## rutile germania (P4₂/mnm, tetragonal), +0.5% isotropic strain within the (001) plane
PET-MAD-S 1.6 (machine-learned potential) results
volume: 9.4 Å³ per atom
lab value: unstrained GeO2 (P42/mnm): volume 9.21 Å³/atom (diffraction)

## moissanite-6H (silicon carbide), -1% isotropic strain within the (0001) plane
DFT (PBEsol) results
volume: 10.2 Å³ per atom
lab value: unstrained SiC (6-layer polytype, P63mc): volume 10.36 Å³/atom (diffraction)

## barium lead tin oxide BaPbSn₂O₆ (Pmm2, orthorhombic)
PBE+D3(BJ) results
volume: 14.5 Å³ per atom

## bismuth titanate (Bi₄Ti₃O₁₂) (C2/m, monoclinic), -0.8% isotropic strain within the (001) plane
DFT (PBE) results
volume: 13.3 Å³ per atom
lab value: unstrained Bi4Ti3O12 (Fmmm): volume 12.97 Å³/atom (diffraction)

## delafossite CuO₂Sc (R-3m, rhombohedral), under an applied pressure of 4.5 GPa
DFT (PBEsol) results
volume: 12.2 Å³ per atom
lab value: CuO2Sc (R-3m) at ambient pressure: volume 12.75 Å³/atom (diffraction)

## NbMnC (Pnc2), +2.4% uniaxial strain along [001]
SevenNet-0 (machine-learned potential) results
volume: 12.0 Å³ per atom

## tin carbide (SnC) (P6₃mc, hexagonal), -1.5% [1-100] uniaxial strain
WC results
volume: 16.2 Å³ per atom

## GST-225 (Ge₂Sb₂Te₅) (Cm, monoclinic), +1% isotropic strain within the (001) plane
DFT (PBEsol) results
volume: 30.2 Å³ per atom

## sodium bismuth selenide Na₃BiSe₃ (P2₁3, cubic), under an applied pressure of 1 GPa
DFT (PBE) results
volume: 25.2 Å³ per atom

## CrSBr (Pmmn), spins alternating (010) planes
optB88-vdW results
volume: 21.8 Å³ per atom

## palladium silicide (Pd₂Si) (P-62m, hexagonal), under an applied pressure of 5 GPa
DFT (r2SCAN) results
volume: 13.8 Å³ per atom
lab value: Pd2Si (P-62m) at ambient pressure: volume 13.94 Å³/atom (diffraction)

## TiOs₂ intermetallic (P6₃/mmc, hexagonal)
DFT (PBEsol) results
volume: 15.3 Å³ per atom